Calculated properties

Task: estimate the rSCAN result for CaLa₂FeO₆ in R-3 (constrained to the SrLa₂FeO₆ lattice).
Answer: magnetic moment 0.4 Bohr magnetons per atom

Q: What does DFT-PBEsol give for BaSrRu2O6 in Fm-3m?
A: The magnetic moment is 0.3 Bohr magnetons per atom.

Q: What does AM05 give for TiVO4 in P21/c?
A: The magnetic moment is 0.2 Bohr magnetons per atom.

Task: estimate the DFT-r2SCAN result for dolomite-type MnB₂SnO₆.
Answer: magnetic moment 0.0 Bohr magnetons per atom
As measured, it has a saturation moment per atom of 0.502 μB (powder, in a saturating field, 1.8 K, saturation magnetization in fields up to 14 T).